Calculated properties

monoclinic Ca3 Ge8 K2 (Pm) was studied in r²SCAN, where its volume equals 27.2 Å³ per atom. Within HSE06, Rb2LiAlF6 (P-3m1) is found to have a volume of 15.2 Å³ per atom. orthorhombic Ir2 Mn1 Zr1 (Pmmm) was studied in r²SCAN, where its volume equals 16.0 Å³ per atom. Within PBE, triclinic H5 K2 N1 (P-1) is found to have a volume of 16.1 Å³ per atom. Within HSEsol, monoclinic Al1 K1 S2 (C2/c) is found to have a volume of 26.3 Å³ per atom. tetragonal Li2 Ra1 Te2 (I4/mmm) was studied in PBE, where its volume equals 29.9 Å³ per atom. trigonal Ba2 Br1 Li1 O2 (P3m1) was studied in r2SCAN+rVV10, where its volume equals 24.3 Å³ per atom. Measurements on BiCrO3 (C2/c) find a volume of 11.78 Å³/atom (7 K, diffraction). monoclinic bismuth chromite was studied in r2SCAN+U, where its volume equals 11.9 Å³ per atom.